Simulation summary

r²SCAN gives trigonal As$_{5}$Ga$_{6}$P [#156] ((10-10)-plane biaxial strain: +1.2%) an electron effective mass of 0.06 mₑ.
GGA-PBE predicts that ScYAl2O6 [Imm2] has a mass density of 4.673 g/cm3, an average nearest-neighbour interatomic distance of 1.952 angstrom, a lattice constant a of 5.225 angstrom, a lattice parameter b of 7.476 angstrom, a unit cell dimension c of 5.164 angstrom and an avg. NN distance at the Sc site (12 neighbors) of 2.628 angstrom.
PBE+D3(BJ) predicts that trigonal ordered SnS$_{1.5}$Se$_{0.5}$ [#156] ((0001)-plane biaxial strain: +2%) has an orientationally averaged effective hole mass (harmonic average) of 0.642 mₑ, an energy difference ΔE with respect to the unstrained lattice of 7.608 meV atom⁻¹ and an average in-plane normal stress (+ tensile, − compressive) of 2.565 GPa.
In the lab, VS (P63/mmc) shows a formation enthalpy of -188 kJ/mol (B8, 298 K). LDA predicts that NiAs-type vanadium(II) sulfide has an E$_{form}$ of -1.2 eV atom⁻¹.
rSCAN gives hexagonal GaPt$_{2}$ [#189] a DOS near E$_{F}$ (about ±0.2 eV) of 0.448 states/eV per atom.
HSE06@PBE predicts that monoclinic Cs$_{2}$NO$_{6}$P [#6] has a computed energy gap of 5.1 eV.
GGA-PBEsol gives trigonal ordered Ga$_{0.5}$Sc$_{0.5}$N [#156] an E$_{form}$ of -1.1 eV atom⁻¹.
AM05 predicts that Zr2Ag [I4/mmm] has an E$_{form}$ of -0.1 eV atom⁻¹.
LAK gives Li3In2CoO6 [C2/m] a computed direct gap E$_{g}$,dir of 2.664 eV.
Experimentally, unstrained HfO2 (phase not stated) has a density of 10.01 g/cm³. GGA-PBEsol predicts that t-hafnium(IV) oxide ((001)-plane biaxial strain: -1%) has a lattice constant a of 3.517 angstrom, a unit cell dimension c of 5.154 angstrom, a mass density of 10.97 g/cm3, an average nearest-neighbour interatomic distance of 2.047 angstrom, a smallest first-neighbour distance of oxygen of 2.047 angstrom and a maximum distance from O to its first-shell neighbors of 2.047 angstrom.
PET-OMat-S (machine-learned potential) predicts that RbCuAlN2 [P-4m2] (remark: without LO-TO splitting) has a top zone-centre optical mode of 578 cm⁻¹.
GFN1-xTB (tight binding) gives triclinic Al$_{3}$AsGa$_{3}$P$_{5}$ [#1] (remark: without LO-TO splitting) a top zone-centre optical mode of 394 cm⁻¹.
GGA-PBEsol gives ZrReS2Te2 [P-6m2] (remark: doubtful: it includes the strain energy of another functional's geometry) an E$_{form}$ of -0.4 eV atom⁻¹.
GW (G0W0@PBE) predicts that monoclinic ordered Ge$_{0.25}$Si$_{0.75}$O$_{2}$ [#10] has a computed energy gap of 6.1 eV.
r²SCAN predicts that GaBP2 [P-3m1] has a mass density of 4.080 g/cm3, an average nearest-neighbour interatomic distance of 2.194 angstrom, a lattice constant a of 3.224 angstrom, a unit cell dimension c of 12.88 angstrom and an avg. NN distance at the Ga site (6 neighbors) of 2.544 angstrom.
HSE06+D3(BJ)-ATM gives cubic BaO$_{6}$SnSrTi [#216] a computed energy gap of 5.0 eV.
GGA-PBEsol gives a sheet of Ga2TeSe (+1% uniaxial strain in its plane, at right angles to a shortest lattice vector) an energy difference ΔE with respect to the unstrained lattice of 0.557 meV atom⁻¹ and an in-plane uniaxial stress (+ tensile, − compressive) of 0.623 N/m.
In experiments on SnO (P4/nmm), the band gap is 0.7 eV. HSE03 predicts that orthorhombic tin(II) oxide (SnO) [#31] has a computed energy gap of 2.0 eV.
PET-OMAD-S (machine-learned potential) predicts that anti-Ruddlesden-Popper Ca$_{4}$OP$_{2}$ has a C$_{44}$ of 41.11 GPa, an isotropic Poisson ratio (VRH) of 0.211, a polycrystalline longitudinal elastic wave velocity v$_{l}$ of 6.824 km/s, an aggregate shear-wave velocity V$_{S}$ of 4.132 km/s and an elastic-constant Debye temperature T$_{D}$ of 492.2 K.
MACE-MPA-0+D3(BJ) (machine-learned potential) gives tetragonal Ba$_{4}$NaOSb$_{3}$ [#140] an atomic volume of 33 Å3/atom.
HSEsol gives trigonal ordered WS$_{0.75}$Se$_{1.25}$ [#156] (P3m1 site ordering, fraction of unlike pairs = 30%) a computed energy gap of 1.2 eV.
GGA-PBE gives trigonal CoNi$_{7}$Si$_{4}$ [#164] (P = 10 GPa) a lattice constant a of 3.853 angstrom, a unit cell dimension c of 9.788 angstrom, a mass density of 7.680 g/cm3, an average nearest-neighbour interatomic distance of 2.300 angstrom, a smallest first-neighbour distance of cobalt of 2.451 angstrom and a maximum distance from Co to its first-shell neighbors of 2.570 angstrom.
GGA-PBEsol gives tetragonal SbSe$_{10}$Ta$_{3}$ [#99] a mass density of 4.036 g/cm3, an average nearest-neighbour interatomic distance of 2.442 angstrom, a lattice constant a of 6.698 angstrom, a unit cell dimension c of 13.34 angstrom and an avg. NN distance at the Se site (2 neighbors) of 2.532 angstrom.
MACE-MPA-0+D3(BJ) (machine-learned potential) predicts that rhombohedral BiGa$_{2}$InO$_{6}$ [#146] has a C$_{44}$ of 57.27 GPa.
GGA-PBE gives tetragonal CuScSe$_{4}$Zn$_{2}$ [#121] (at the lattice parameters of CuZn$_{2}$AlSe$_{4}$) an average nearest-neighbour interatomic distance of 2.430 angstrom and an avg. NN distance at the Sc site (4 neighbors) of 2.555 angstrom.
r²SCAN predicts that monoclinic AgGaSeTe [#8] (uniaxial [001] strain of -0.8%) has a maximum distance from Te to its first-shell neighbors of 3.254 angstrom.
HSE06@PBE predicts that MgZnSe2 [P3m1] has a computed energy gap of 2.5 eV.
SevenNet-0 (machine-learned potential) predicts that VHfCN [I-4m2] has an E$_{form}$ of -1.0 eV atom⁻¹.
In the lab, FeS2 (Pa-3) shows a volume of 13.24 Å³/atom (diffraction). GGA-PBEsol predicts that pyrite ferrous disulfide has an atomic volume of 13 Å3/atom.
GGA-PBE predicts that tetragonal Co$_{3}$Fe$_{2}$Pt$_{3}$ [#99] (remark: doubtful: it includes the strain energy of another functional's geometry) has an E$_{form}$ of -0.1 eV atom⁻¹.
In the lab, LiPt (P-6m2) shows a = 2.728, c = 4.226 Å (diffraction). GGA-PBE predicts that LiPt [P-6m2] (remark: doubtful) has a unit cell dimension c of 4.213 angstrom.
GW (G0W0@PBE) gives gamma-nitrate of potash a computed energy gap of 7.3 eV.